Simulation summary

Compound & Space group & Case & Theory & Remark & Volume [Å3/atom] & measured \\
\hline
cubic Tl2VF6 & Fm-3m & - & PBEsol & - & 17.0 & - \\
tetragonal MgMnCo4Au2N2 & I4/mmm & - & PET-OMat-S (machine-learned potential) & - & 11.9 & - \\
monoclinic SrMoO4 & P21/m & - & PBEsol & - & 15.1 & SrMoO4 (I41/a): volume = 14.71 Å³/atom (diffraction) \\
monoclinic BaCa4Te5 & C2/m & -3% equibiaxial strain in (001) & MACE-MPA-0 (machine-learned potential) & - & 33.7 & - \\
tetragonal Ti2Ta2N3 & I4/mmm & - & HSE06 & - & 11.1 & - \\
Cd3Cu & P4/mmm & - & r2SCAN & - & 18.7 & - \\
TaBrCl & P3m1 & - & rVV10 & doubtful: the cells may be in different spin or electronic states, so their differences needn't come from the stated change & 21.4 & - \\
TiCrRu5Ir & Amm2 & at 8 GPa & TM & - & 13.3 & - \\
rhombohedral V2O3 & - & - & PBEsol & - & 9.4 & volume = 9.86 Å³/atom (diffraction) \\
MgZn3S2Te2 & C2 & - & r2SCAN & - & 24.7 & - \\
trigonal Mg2Zn2S3Te & P3m1 & - & PET-OMAD-S (machine-learned potential) & - & 23.0 & - \\
V2IrC & R3m & +0.5% uniaxial strain along [11-20] & PBEsol & - & 11.2 & - \\
BAlNP & Pmc21 & - & SCAN+rVV10 & - & 10.7 & - \\
scheelite-type YVO4 & - & - & LDA & - & 11.3 & YVO4 (I41/amd): volume = 13.28 Å³/atom (diffraction) \\
hexagonal TiAg3 & P63/mmc & - & HSE06 & doubtful & 17.7 & - \\
orthorhombic In2Ga3BN6 & Pmm2 & - & r2SCAN+SOC & - & 11.6 & - \\